[r²SCAN] Al₃B₄Na₃O₁₂ (I4̄3d, no. 220): static dielectric constant = 4.8
[r2SCAN+rVV10] ClIPb (C2/m, no. 12): static dielectric constant = 34.6
[r2SCAN+rVV10] O₃W (R3c, no. 161): static dielectric constant = 38.7; vs experimental value: O3W (P21/c): static permittivity = 300
[r²SCAN] K₃O₈Ta (I4̄2m, no. 121): static dielectric constant = 10.2
[r²SCAN] perovskite BaZrS3 (Pnma): static dielectric constant = 75.2; vs experimental value: static permittivity = 80 (distorted perovskite (GdFeO3 type), single crystal, impedance spectroscopy)
[r2SCAN+rVV10] B₂O₆TiZn (R3̄, no. 148): static dielectric constant = 17.5
[r²SCAN] BiO₄Ta (C222₁, no. 20): static dielectric constant = 12.2; vs experimental value: BiO4Ta (phase not stated): static permittivity = 43.5 (ceramic, microwave frequency)
[r²SCAN] Li4BN2(N3) (P2/m): static dielectric constant = 6.2